niobium tungsten molybdenum boride (NbW2MoB4) [No. 38], substitutional C on the B site (C_B) (site 1 of 3), 1 in 12
functional: DFT (r2SCAN)
unit-cell edge length a: 6.196 Å
lattice parameter b: 3.191 Å
lattice parameter c: 8.521 Å
average distance from the dopant site to its 2 nearest neighbors: 1.856 Å
relative variation of the volume per atom: -0.522 %

Y6RuGa2 [P-62m], (10-10) surface, 6.7 Å film
functional: DFT-PBEsol
WF: 3.14 eV

intermetallic CuIrRu8Ni6 [No. 12]
functional: DFT-PBEsol
speed of sound (longitudinal, polycrystalline): 6.294 km s⁻¹
shear sound speed (polycrystalline): 3.428 km s⁻¹
Debye temperature from elastic constants: 492.7 K

strontium zinc phosphide (Sr2ZnP2) [No. 72]
functional: MACE-MPA-0 (machine-learned potential)
isotropic shear modulus μ (Hill approximation): 24.84 GPa
modulus of elasticity (Hill average): 63.83 GPa
highest phonon frequency at q = 0 for the cell used in the calculation: 254.8 cm⁻¹
Poisson's ratio νH in the Hill approximation: 0.285
speed of sound (longitudinal, polycrystalline): 4.569 km s⁻¹
shear sound speed (polycrystalline): 2.505 km s⁻¹

La2CuZnSi2 [P-6m2], (11-20) surface, 8.3 Å film
functional: DFT (r2SCAN)
electronic density of states near the Fermi level (within about 0.2 eV): 0.690 states/eV per atom

Ti2TaIr, (110) film, about 9 Å thick, with Ni for the outermost Ir
functional: DFT (r2SCAN)
electronic density of states near the Fermi level (within about 0.2 eV): 0.865 states/eV per atom

VRuCoPt [Pmmm], neutral Pt-on-V antisite, 32-atom cell
functional: HSEsol
electronic density of states near the Fermi level (within about 0.4 eV): 0.508 states/eV per atom

vanadium nitride (V4N3), (100) surface slab, about 8 Å thick
functional: DFT-PBEsol
WF: 3.60 eV

barium strontium tin oxide (BaSrSn4O6) [No. 38]
functional: MACE-MPA-0 (machine-learned potential)
isotropic shear modulus μ (Hill approximation): 20.69 GPa
modulus of elasticity (Hill average): 51.83 GPa
highest phonon frequency at q = 0 for the cell used in the calculation: 551.2 cm⁻¹
Poisson's ratio νH in the Hill approximation: 0.252
speed of sound (longitudinal, polycrystalline): 3.417 km s⁻¹
shear sound speed (polycrystalline): 1.967 km s⁻¹

SrPbTeO6 [No. 149], neutral H interstitial (H_i), 27-atom cell, from the pure elements
functional: SevenNet-0 (machine-learned potential)
defect formation enthalpy ΔHf: -0.96 eV

trigonal Se [No. 152], substitutional Ag (Ag_Se), 3.7% Ag
functional: HSE06+D3(BJ)
calculated widest DOS gap near the Fermi level EF: 0.659 eV
measured: undoped Se (hexagonal selenium, P3121): band gap 1.8 eV (quoted experimental value)

chalcopyrite AgAlSe2 [No. 122], substitutional Sc on the Al site (Sc_Al), 1 in 10
functional: r2SCAN0
calculated widest DOS gap near the Fermi level EF: 3.460 eV
calculated electronic gap between occupied and empty levels: 3.460 eV
measured: undoped AgAlSe2 (I-42d): band gap 2.55 eV

Heusler TiPd2Sn [Fm-3m]
functional: PET-MAD-S 1.6 (machine-learned potential)
atomic volume: 16.5 Å³/atom

ε-InSe [P-6m2], Ru substituting for Se (site 1 of 2), 1 in 16
functional: hybrid DFT (HSE06)
calculated electronic gap between occupied and empty levels: 1.038 eV
M_tot per cell: 2 μ_B
largest on-site spin moment: 1.823 μ_B

Cd8SSeTe6 [No. 160], neutral S-on-Te antisite defect (S_Te) (site 4 of 6), 48-atom cell, from the pure elements
functional: DFT (r2SCAN)
defect formation enthalpy ΔHf: -0.40 eV

SrSeO4 [P21/c], (001) surface, 3.5 Å film
functional: PBEsol+D3(BJ)
remark: doubtful: it includes the strain energy of another functional's geometry
E_surf: 0.53 J m-2

Ti2SnN [P63/mmc], (11-20) surface, 6.3 Å film
functional: DFT (LDA)
remark: doubtful: it includes the strain energy of another functional's geometry
E_surf: 1.94 J m-2

Pb7Se6Te [C2/m], (100) surface, 13.6 Å film
functional: HISS
EA: 3.46 eV

yttrium platinum arsenide (YPtAs) [No. 194], neutral As-on-Pt antisite defect (As_Pt), 36-atom cell
functional: DFT (r2SCAN)
mean outward NN displacement Δr around the defect: 0.197 Å
maximum atomic displacement in the host lattice: 0.202 Å

intermetallic MgNbGa2 [No. 123], substitutional Cd on the Mg site (Cd_Mg), 1 in 8
functional: DFT-PBEsol
energy of substitution: 0.43 eV

HfZr3P4 [P3m1], neutral P interstitial, 32-atom cell, from the pure elements
functional: r2SCAN-L
remark: doubtful: it includes the strain energy of another functional's geometry
defect formation enthalpy ΔHf: 3.36 eV

wurtzite-stannite Cu2HgSiS4, substitutional Sb on the Hg site (Sb_Hg), 1 in 4
functional: WC
calculated widest DOS gap near the Fermi level EF: 0.601 eV
calculated electronic gap between occupied and empty levels: 0.091 eV

L12 TiAl3 [No. 221], (111)-oriented surface, 6.8 Å film
functional: BLYP
calculated energy band gap: 0.00 eV
measured: bulk TiAl3 (phase not stated): band gap 0 eV (metallic, no gap)

hafnium tin platinum selenide (Hf2Sn2PtSe10) [No. 8], two-dimensional (2D) nanosheet, 2 layers
functional: r2SCAN+rVV10
EA: 4.94 eV

Hg2MgZn3SSe5 [No. 8]
functional: hybrid DFT (HSE06)
mass density: 5.789 g/cc
mean nearest-neighbour distance: 2.481 Å
unit-cell edge length a: 13.71 Å
lattice parameter b: 4.130 Å
lattice parameter c: 11.75 Å
lattice angle β of the conventional cell: 115.3 deg

scheelite LuVO4, (101)-oriented surface, 9.0 Å film
functional: hybrid DFT (HSE06)
calculated energy band gap: 4.72 eV
measured: bulk LuVO4 (I41/amd): band gap 3.8 eV (single crystal)

potassium lithium sulfide (KLiS) [No. 194], (11-20)-oriented surface, 8.3 Å film
functional: DFT (LDA)
remark: doubtful: it includes the strain energy of another functional's geometry
E_surf: 0.57 J m-2

Ag2CdSiS2Se2 [No. 42]
functional: PET-OMAD-S (machine-learned potential)
isotropic shear modulus μ (Hill approximation): 14.87 GPa
modulus of elasticity (Hill average): 41.23 GPa
Poisson's ratio νH in the Hill approximation: 0.386
speed of sound (longitudinal, polycrystalline): 3.939 km s⁻¹
shear sound speed (polycrystalline): 1.695 km s⁻¹
Debye temperature from elastic constants: 199.9 K

intermetallic Hf4Ta4Mn7Ru [No. 215]
functional: DFT-PBEsol
magnetic moment per atom: 0.08 μB per atom

tantalum niobium vanadium silicide (Ta3NbV6Si6) [No. 38]
functional: DFT (r2SCAN)
ΔHf: -0.64 eV atom⁻¹

BiIn2SbTe6 [No. 6]
functional: r2SCAN+D3(BJ)
calculated Eg^dir: 0.449 eV

iron zinc indium nitride (Fe6ZnInN2) [No. 225], neutral C interstitial (C_i), 40-atom cell
functional: DFT-PBEsol
electronic density of states near the Fermi level (within about 0.4 eV): 0.964 states/eV per atom
spin polarisation of the electronic states near the Fermi level: -22.08 %
M_tot per cell: 36.79 μ_B
largest on-site spin moment: 1.657 μ_B